Computed values

Within PET-OMat-S (machine-learned potential), Hf2SnNbO8 (space group Amm2) (remark: without LO-TO splitting) is found to have a highest optical phonon frequency at Γ of 673 cm⁻¹. NiCuAl (space group Pmmm) was studied in MACE-MPA-0 (machine-learned potential) (remark: without LO-TO splitting), where its highest optical phonon frequency at Γ equals 368 cm⁻¹. Within PET-OMat-S (machine-learned potential), PtCuAl2 (space group P4/mmm) (remark: without LO-TO splitting) is found to have a highest optical phonon frequency at Γ of 365 cm⁻¹. antifluorite Mg2Pb (uniaxial strain ∥ [001]: +3%) was studied in r2SCAN (remark: without LO-TO splitting), where its highest optical phonon frequency at Γ equals 218 cm⁻¹. Within PET-OMAD-S (machine-learned potential), GaAlP2 (space group P3m1) (at 2 GPa) (remark: without LO-TO splitting) is found to have a highest optical phonon frequency at Γ of 449 cm⁻¹. Fe2CoPt3Ni2 (space group Pmm2) was studied in EAM (force field) (remark: without LO-TO splitting), where its highest optical phonon frequency at Γ equals 261 cm⁻¹. Within PBEsol, a 2D form of ZrSSe (remark: without LO-TO splitting) is found to have a highest optical phonon frequency at Γ of 320 cm⁻¹. Within PBE, FeSi-type RuSi (space group P213) (at a pressure of 4.5 GPa) (remark: without LO-TO splitting) is found to have a highest optical phonon frequency at Γ of 443 cm⁻¹. Ba2ZrTiO6 (space group Amm2) was studied in rigid-ion Morse (force field) (remark: doubtful; without LO-TO splitting), where its highest optical phonon frequency at Γ equals 880 cm⁻¹. ordered In0.5Ga0.5N (space group P3m1) (biaxially strained by +1% in the (0001) plane) was studied in GFN1-xTB (tight binding) (remark: without LO-TO splitting), where its highest optical phonon frequency at Γ equals 461 cm⁻¹. RbAgF3 (space group Pm-3m) (+1% uniaxial strain along [111]) was studied in LDA (remark: without LO-TO splitting), where its highest optical phonon frequency at Γ equals 477 cm⁻¹. In the lab, unstrained RbAgF3 (tetragonal distorted perovskite, I4/mcm) shows a highest zone-centre phonon of 477 cm⁻¹ (powder, 300 K, Raman). Within PET-OMat-S (machine-learned potential), Hg2SnS3 (space group P-3m1) (remark: without LO-TO splitting) is found to have a highest optical phonon frequency at Γ of 186 cm⁻¹. hexagonal CsCdBr3 was studied in PBEsol (remark: without LO-TO splitting), where its highest optical phonon frequency at Γ equals 182 cm⁻¹. Within PBEsol, HfSiS (space group P4/nmm) (biaxially strained by +2% in the (001) plane) (remark: without LO-TO splitting) is found to have a highest optical phonon frequency at Γ of 337 cm⁻¹. VTiSi (space group F-43m) was studied in MACE-MPA-0 (machine-learned potential) (remark: without LO-TO splitting), where its highest optical phonon frequency at Γ equals 366 cm⁻¹. hcp Cu (biaxially strained by +1% in the (11-20) plane) was studied in GFN1-xTB (tight binding) (remark: without LO-TO splitting), where its highest optical phonon frequency at Γ equals 137 cm⁻¹. Ni2Ge3 (space group P-3m1) was studied in PET-OMat-S (machine-learned potential) (remark: doubtful: it relaxed to a cell whose proportions differ from the given one's by over 8%; without LO-TO splitting), where its highest optical phonon frequency at Γ equals 221 cm⁻¹. Within PET-OMat-S (machine-learned potential), Sc2Li2Sn (space group P4/mbm) (remark: without LO-TO splitting) is found to have a highest optical phonon frequency at Γ of 465 cm⁻¹. Within PBE, ZnHgTe2 (space group R3m) (+2% biaxial strain in the (0001) plane, other dimensions held) (remark: without LO-TO splitting) is found to have a highest optical phonon frequency at Γ of 158 cm⁻¹. Within PET-OMat-S (machine-learned potential), Cd5SSe2Te2 (space group R3m) (remark: without LO-TO splitting) is found to have a highest optical phonon frequency at Γ of 236 cm⁻¹. Within PET-MAD-S 1.6+D3(BJ) (machine-learned potential), K5NaS3 (space group P-62m) (remark: without LO-TO splitting) is found to have a highest optical phonon frequency at Γ of 294 cm⁻¹. NiCu2 (space group Fm-3m) was studied in RPBE (remark: without LO-TO splitting), where its highest optical phonon frequency at Γ equals 272 cm⁻¹. Y2NClI2 (space group P-4m2) was studied in SevenNet-l3i5 (machine-learned potential) (remark: without LO-TO splitting), where its highest optical phonon frequency at Γ equals 292 cm⁻¹. Within PBEsol, SnGe3 (space group P63mc) (+1% biaxial strain in the (0001) plane, other dimensions held) (remark: without LO-TO splitting) is found to have a highest optical phonon frequency at Γ of 252 cm⁻¹.